DFT results

Task: estimate the r2SCAN result for BaSr3S6 [Imm2].
Answer: mean distance from Sr to its 5 nearest neighbours 3.041 Å

Task: estimate the PBE result for neutral v(Si) in C54 TiSi2 [Fddd] (supercell size: 36 atoms, chemical potential limit: Ti-rich) (remark: doubtful: it includes the strain energy of another functional's geometry).
Answer: defect formation energy 1.61 eV

Task: estimate the LDA result for Ge2CSi3N8 [Pm].
Answer: energy of formation -0.76 eV per atom

Task: estimate the GFN1-xTB (tight binding) result for Ag2BrCl [P4/mmm].
Answer: volume 23.5 Å³ per atom

Task: estimate the LDA result for neutral H(i) in RuZnB4 [Pmm2] (24-atom simulation cell).
Answer: density of states within about 0.4 eV of the Fermi level 0.323 states/eV per atom

Q: What does LDA give for the (100) tetragonal HfO2 surface (thickness t = 5.3 Å)?
A: The electron affinity is 2.48 eV.
In experiments on HfO2 (phase not stated), the electron affinity is 2.5 eV.

Q: What does SCAN give for the (11-20) KO3Br surface [R3m] (thickness t = 12.1 Å)?
A: The ionization potential is 6.89 eV.

Q: What does PET-OMat-S+D3(BJ) (machine-learned potential) give for In4S3Te3 [Cm]?
A: The volume is 27.2 Å³ per atom.

Task: estimate the rev-vdW-DF2 result for an ultrathin sheet of GeC [P-6m2] (1L) (remark: without LO-TO splitting).
Answer: top optical phonon 829 cm⁻¹

Task: estimate the PBEsol result for the (010) SnGe4Se2Te3 surface [Cm] (thickness t = 4.1 Å).
Answer: mean distance to the nearest neighbour 2.676 Å, distance between the film's outermost nuclei 2.319 Å and shortest distance between two atoms 2.540 Å

Task: estimate the PBEsol result for the (110) surface of CsKMnH6 [F-43m] (12.0 Å film).
Answer: calculated band gap 1.88 eV

Task: estimate the PBE+D3(BJ) result for F(S) in 2H-WS2 [P6_3/mmc] ((0001)-oriented, in-plane biaxial strain of +2.4%, 1 of 16 sites doped) (remark: doubtful).
Answer: net spin moment of the cell 0.124 μB and largest spin moment on one atom 0.022 μB

Q: What does HSEsol give for an ultrathin sheet of CrNbSe2S2?
A: The calculated band gap is 0.00 eV.

Q: What does PBE+D3 give for the (111) antifluorite Li2O surface (thickness t = 16.0 Å)?
A: The calculated smallest direct gap is 3.336 eV.

Task: estimate the PBEsol result for the (0001) ilmenite ZnSnO3 surface (thickness t = 14.0 Å).
Answer: surface energy 0.45 J/m²

Q: What does PBEsol give for the (100) MnFeNi surface [I4mm] (thickness t = 3.6 Å)?
A: The net moment is 2.25 μB per atom.

Task: estimate the r²SCAN+rVV10 result for the (010) PtCu3 surface [C2/m] (thickness t = 8.1 Å).
Answer: density of states within about 0.2 eV of the Fermi level 0.298 states/eV per atom

Task: estimate the PBE result for AlIn2Ga3N6 [Cm].
Answer: density 5.889 g/cm³, mean distance to the nearest neighbour 1.968 Å, lattice constant a 5.753 Å, lattice constant b 9.969 Å, lattice constant c 5.407 Å and β of the conventional cell 90.07 °

Q: What does RPBE give for C(N) (site 3 of 4) in In5AlN6 [R3] (1 out of 12) (remark: doubtful: the moment doesn't fit the electron count, so bands are partly filled on this k-mesh)?
A: The net spin moment of the cell is 0.750 μB and the largest spin moment on one atom is 0.361 μB.

Task: estimate the PBE result for the (110) HfZrC2 surface [P4/mmm] (thickness t = 7.0 Å).
Answer: density of states within about 0.2 eV of the Fermi level 0.197 states/eV per atom

Task: estimate the PBE+D4 result for neutral Cu(i) in CaCu5-type LaCu5 (supercell size: 36 atoms, chemical potential limit: La-rich) (remark: doubtful: it includes the strain energy of another functional's geometry).
Answer: defect formation energy 1.53 eV

Task: estimate the r²SCAN+D3(BJ)-ATM result for an ultrathin sheet of ZrTiS6.
Answer: mean electron mass 0.66 electron masses

Q: What does r2SCAN give for an ultrathin sheet of GeTe?
A: The electron affinity is 3.40 eV.

Q: What does PW91 give for KTaO3 [Pm-3m]?
A: The volume is 13.0 Å³ per atom.
In the lab, it shows a volume of 12.69 Å³/atom (298 K, diffraction).

Q: What does PBE give for Sn3Si [Cm]?
A: The lattice constant a is 7.788 Å, the lattice constant b is 4.493 Å, the lattice constant c is 7.817 Å, the density is 4.946 g/cm³, the mean distance to the nearest neighbour is 2.694 Å and the mean distance from Sn to its 4 nearest neighbours is 2.781 Å.

Task: estimate the PBE result for Ti2Pt2SiGe [P-4m2].
Answer: energy of mixing from TiPtGe and TiPtSi in the F-43m structure -0.447 meV/atom

Task: estimate the r2SCAN result for CaSbAsO6 [P312].
Answer: volume 12.5 Å³ per atom

Task: estimate the HSE06 result for an ultrathin sheet of Sb2STe2 [R3m] (number of layers: 2).
Answer: calculated band gap 0.55 eV

Task: estimate the PBEsol result for neutral v(Ni) (site 1 of 2) in CoNi3Si8 [Pmmm] (24-atom simulation cell, with respect to the elemental phases).
Answer: defect formation energy 2.58 eV

Q: What does PBE give for neutral Al(In) (next to 4 Al, 4 In and 4 Zr) in Zr2In3Al3 [P-4m2] (32-atom simulation cell)?
A: The mean outward shift of the defect site's first shell of neighbours is -0.054 Å and the largest shift of a host atom is 0.072 Å.

Task: estimate the r2SCAN result for N(O) in stishovite (SiO2) [P4_2/mnm] ((001)-oriented, in-plane biaxial strain of +1%, 1 of 16 sites doped).
Answer: net spin moment of the cell 1 μB and largest spin moment on one atom 0.597 μB

Q: What does PBEsol give for Ti3Co2PdGe3 [Amm2]?
A: The mean distance from Co to its 4 nearest neighbours is 2.367 Å.